DFT results

Calculations on tetragonal Pb3SnS4 (P4/mmm, no. 123) ((110) in-plane biaxial strain of +0.8%) with optB88-vdW yield an average volume per atom of 27 A^3/atom.

With PET-OMat-S (machine-learned potential), we obtain for cubic AsTe (Fm-3m, no. 225) ((111) in-plane biaxial strain of -0.5%) an average volume per atom of 26 A^3/atom.

Calculations on tetragonal Ti4H5 (P-42m, no. 111) ((001) in-plane biaxial strain of +3%) with CHGNet 0.3.0 (machine-learned potential) yield an average volume per atom of 9 A^3/atom.

With MACE-MPA-0 (machine-learned potential), we obtain for monoclinic LiGaAs2O7 (C2, no. 5) an average volume per atom of 12 A^3/atom.

With PBEsol, we obtain for monoclinic RuFeTe4 (P2/m, no. 10) (under uniaxial strain of +1% in the [010] direction) an average volume per atom of 22 A^3/atom.

With PBEsol, we obtain for tetragonal ZnSnO2 (P4/nmm, no. 129) an average volume per atom of 17 A^3/atom.

With r2SCAN, we obtain for orthorhombic ordered Ga0.25Al0.75N (Pmm2, no. 25) an average volume per atom of 10 A^3/atom.

Calculations on monoclinic PdNi7Ge4Si4 (Pm, no. 6) ((001) in-plane biaxial strain of +0.75%) with PBE yield an average volume per atom of 13 A^3/atom.

With GFN1-xTB (tight binding), we obtain for trigonal GeSi2 (P3m1, no. 156) (under uniaxial strain of -1% in the [0001] direction) an average volume per atom of 23 A^3/atom.

Calculations on CoNiGeSi (P21) (-1% biaxial strain in the (001) plane) with PBEsol yield an average volume per atom of 11 A^3/atom.

With r2SCAN+D3(BJ), we obtain for trigonal ordered HgSe0.5Te0.5 (P3m1, no. 156) an average volume per atom of 32 A^3/atom.

With PBE, we obtain for marcasite FeS2 (Pnnm) an average volume per atom of 14 A^3/atom. Measurements on FeS2 (Pnnm) find a volume of 13.61 Å³/atom (diffraction).

With PBE+D3, we obtain for GaAlN2 (P3m1) (+2% biaxial strain in the (11-20) plane) an average volume per atom of 11 A^3/atom.

Calculations on Zn4GeSiO8 (I-4) with PBEsol yield an average volume per atom of 12 A^3/atom.

With PET-OMAD-S (machine-learned potential), we obtain for cubic Cs3Sb (Fm-3m) an average volume per atom of 46 A^3/atom.

Calculations on monoclinic PdNi3Si4 (Pm, no. 6) ((100) in-plane biaxial strain of +1%) with PBE yield an average volume per atom of 13 A^3/atom.

Calculations on monoclinic PtPdGeSi (Cm, no. 8) with PET-OMAD-S (machine-learned potential) yield an average volume per atom of 15 A^3/atom.

Calculations on rhombohedral CrV3O6 (R3m, no. 160) with PBE yield an average volume per atom of 19 A^3/atom.

With GFN1-xTB (tight binding), we obtain for rhombohedral ordered CuBr0.5I0.5 (R3m, no. 160) an average volume per atom of 27 A^3/atom.

Calculations on monoclinic Fe9CoPtPd (Pm, no. 6) (under uniaxial strain of -1.6% in the [001] direction) with EAM (force field) yield an average volume per atom of 12 A^3/atom.

Calculations on cubic perovskite cesium lead tribromide ((001) in-plane biaxial strain of +0.75%) with PET-MAD-S 1.6 (machine-learned potential) yield an average volume per atom of 42 A^3/atom. Experimentally, unstrained CsPbBr3 (Pm-3m) has a volume of 40.45 Å³/atom (diffraction).

With PBE, we obtain for hexagonal CaZn2 (P6/mmm, no. 191) ((0001) in-plane biaxial strain of +1%) an average volume per atom of 22 A^3/atom.

Calculations on Mn6IrPt (P-6m2) (+0.5% biaxial strain in the (0001) plane) with PET-OMat-S (machine-learned potential) yield an average volume per atom of 12 A^3/atom.

With SevenNet-l3i5 (machine-learned potential), we obtain for hexagonal Sn6SiO8 (P63mc, no. 186) an average volume per atom of 19 A^3/atom. Measurements on it find a volume of 18.77 Å³/atom (diffraction).